Computed values

Ga2CO (space group P-6m2) was studied in PBEsol, where its mean atomic volume equals 11.8 Å³/atom. Within LDA, cubic PtAu (space group No. 221) is found to have a mean atomic volume of 15.7 Å³/atom. rhombohedral magnesium gallate (space group No. 160) was studied in MACE-MPA-0+D3(BJ) (machine-learned potential), where its mean atomic volume equals 10.4 Å³/atom. cubic indium (space group No. 225) was studied in PBEsol, where its mean atomic volume equals 25.6 Å³/atom. Experimentally, In (I4/mmm) has a volume of 26.02 Å³/atom (diffraction). orthorhombic barium titanate (ε<sub>biax</sub> = +1.5% in the (001) plane) was studied in SevenNet-l3i5 (machine-learned potential), where its mean atomic volume equals 13.9 Å³/atom. As measured, unstrained BaTiO3 (Amm2) has a volume of 12.87 Å³/atom (diffraction). Within LAK, HfNiGe (space group F-43m) is found to have a mean atomic volume of 16.9 Å³/atom. Within r²SCAN, trigonal SrZn<sub>2</sub>P<sub>2</sub> (space group No. 164) is found to have a mean atomic volume of 20.4 Å³/atom. InRu (space group Pm-3m) was studied in PET-OMat-S (machine-learned potential), where its mean atomic volume equals 16.9 Å³/atom. Within optB86b-vdW, cubic dicobalt phosphide (space group No. 225) is found to have a mean atomic volume of 11.3 Å³/atom. Experimentally, Co2P (Pnma) has a volume of 10.92 Å³/atom (diffraction). hexagonal In<sub>2</sub>GaAlO<sub>6</sub> (space group No. 187) (ε<sub>biax</sub> = +1% in the (0001) plane) was studied in r²SCAN, where its mean atomic volume equals 11.3 Å³/atom. trigonal InGaP<sub>2</sub> (space group No. 156) (ε<sub>biax</sub> = +1.6% in the (0001) plane) was studied in PBE+D3, where its mean atomic volume equals 23.9 Å³/atom. MgZnO2 (space group P3m1) was studied in PBE, where its mean atomic volume equals 12.3 Å³/atom. T′-praseodymium cuprate (space group No. 139) (ε<sub>biax</sub> = +1.6% in the (001) plane) was studied in PET-OMat-S (machine-learned potential), where its mean atomic volume equals 14.5 Å³/atom. Experimentally, unstrained Pr2CuO4 (I4/mmm) has a volume of 13.69 Å³/atom (diffraction). Within PBEsol, WC-type MoN (space group P-6m2) (+0.8% biaxial strain in the (0001) plane) is found to have a mean atomic volume of 10.0 Å³/atom. As measured, unstrained MoN (P63mc) has a volume of 10.01 Å³/atom (diffraction). Within PET-OMAD-S (machine-learned potential), monoclinic GeSiN<sub>2</sub>O (space group No. 8) (under uniaxial strain of +2.4% in the [001] direction) is found to have a mean atomic volume of 13.0 Å³/atom. BaSrHfPbO6 (space group P42/mmc) was studied in MACE-MPA-0 (machine-learned potential), where its mean atomic volume equals 15.3 Å³/atom. Within r²SCAN+D3(BJ)-ATM, rhombohedral LaScAl<sub>2</sub>O<sub>6</sub> (space group No. 155) is found to have a mean atomic volume of 10.2 Å³/atom. Within rev-vdW-DF2, trigonal Mo<sub>2</sub>SeS<sub>3</sub> (space group No. 156) is found to have a mean atomic volume of 18.5 Å³/atom. δ′-niobium nitride (space group No. 194) (under uniaxial strain of +2% in the [0001] direction) was studied in PBE, where its mean atomic volume equals 10.8 Å³/atom. In experiments on unstrained NbN (P63/mmc), the volume is 10.55 Å³/atom (diffraction). Eu₃AsBr₃ (space group I4₁32, cubic) was studied in PBE+U, where its mean atomic volume equals 35.8 Å³/atom. rhombohedral Co<sub>3</sub>Pt<sub>3</sub>Fe<sub>2</sub> (space group No. 160) was studied in PBE, where its mean atomic volume equals 13.3 Å³/atom. B3 silver chloride was studied in PBE, where its mean atomic volume equals 27.7 Å³/atom. Experiment gives AgCl (Fm-3m) a volume of 21.33 Å³/atom (diffraction). tetragonal Hf<sub>2</sub>ZrCN<sub>2</sub> (space group No. 139) (ε<sub>biax</sub> = -2.4% in the (001) plane) was studied in PET-MAD-S 1.6 (machine-learned potential), where its mean atomic volume equals 11.7 Å³/atom. Ge3Sn3Si2 (space group Cm) (at 3 GPa) was studied in PET-OMat-S (machine-learned potential), where its mean atomic volume equals 27.4 Å³/atom. Within MACE-MPA-0+D3(BJ) (machine-learned potential), triclinic HfZr<sub>3</sub>O<sub>8</sub> (space group No. 1) (ε<sub>biax</sub> = -4.5% in the (001) plane) is found to have a mean atomic volume of 11.4 Å³/atom. orthorhombic LiScSTe (space group No. 25) (ε<sub>biax</sub> = -2% in the (001) plane) was studied in PET-OMat-S (machine-learned potential), where its mean atomic volume equals 22.2 Å³/atom. hexagonal TiCu (space group No. 187) was studied in vdW-DF-cx, where its mean atomic volume equals 13.9 Å³/atom. Measurements on TiCu (P4/mmm) find a volume of 14.08 Å³/atom (diffraction). Within PBEsol, monoclinic H<sub>12</sub>CrN<sub>4</sub>Cl<sub>2</sub>I (space group No. 12) is found to have a mean atomic volume of 12.9 Å³/atom. trigonal TiSnS<sub>4</sub> (space group No. 164) (ε<sub>biax</sub> = +0.8% in the (0001) plane) was studied in SevenNet-0+D3(BJ) (machine-learned potential), where its mean atomic volume equals 20.4 Å³/atom. Within PBE+U, Li5VF8 (space group Cmmm) is found to have a mean atomic volume of 10.5 Å³/atom. HfTiSe4 (space group I41/amd) was studied in PBE, where its mean atomic volume equals 26.2 Å³/atom. cubic VZr (space group No. 221) was studied in PBEsol, where its mean atomic volume equals 18.3 Å³/atom.